DFT results

According to r2SCAN, ordered In0.25Ga0.75N (space group Pmn2_1) has a magnetic moment of 0.00 μB/atom.
At the HSE06 level, Bi2O2(TeO3) (space group C2) shows a calculated band gap of 3.11 eV. When Bi2O2(TeO3) (Aem2) is measured, the band gap is 3.21 eV.
At the r2SCAN level, the (110) surface of Al11O15N (space group P1) (remark: may be polar) shows a surface energy of 1.76 J/m2.
At the r2SCAN level, YNbB4 (space group Pbam) shows a volume of 11.0 Å³/atom.
According to r2SCAN, ordered Hf0.75Zr0.25N (space group Pm-3m) has a spin polarisation of the current, negative for the minority spin of 0.00 %, a lowest plasma frequency of any direction of 9.06 eV, a highest plasma frequency of any direction of 9.06 eV, a resistivity times mean free path of 6.8 10⁻¹⁶ Ω m², a resistivity times mean free path, along the best axis of 6.8 10⁻¹⁶ Ω m² and a resistivity times mean free path, along the worst axis of 6.8 10⁻¹⁶ Ω m².
According to HSE06, KTlIn2TeSe3 (space group P2_1) has a calculated least direct gap of 2.48 eV.
At the PBEsol level, a Mg13Ag12Al4Ge16(100) slab (space group I-43m) shows a surface energy of 0.59 J/m2.
At the r2SCAN, of the electrons alone, at long wavelengths level, TlInSe2 (space group Fd-3m) shows a birefringence of 0.000 and a refractive index of 3.778. In the lab, TlInSe2 (I4/mcm) shows a refractive index of 3.26 (at 1150 nm, along c, Sellmeier fit to earlier ellipsometry data).
At the HSE06 level, La8LuSc5Al2O24 (space group P-1) shows a calculated band gap with spin-orbit coupling of 6.03 eV.
According to r2SCAN, LuPaO4 (space group R-3m) has a volume of 12.7 Å³/atom.
At the r2SCAN+rVV10 level, CrWS4 (space group P-6m2) shows a bulk modulus of 51 GPa.
At the HSE06 level, Ca3WO6 (space group P21/c) shows a volume of 12.9 Å³/atom. In the lab, it shows a volume of 12.91 Å³/atom (diffraction).
According to HSE06, ZnBe5Te6 (space group P3m1) has a calculated band gap of 2.56 eV.
According to r2SCAN, Li2CaO2 (space group P-3m1) has a bulk modulus of 99 GPa.
According to r2SCAN+rVV10, a Zn3Ga2Te4(010) slab (space group Pmm2) has a surface energy of 0.44 J/m2.
At the HSE06 level, BaB2C8 (space group Cc) shows a formation energy of -0.17 eV/atom.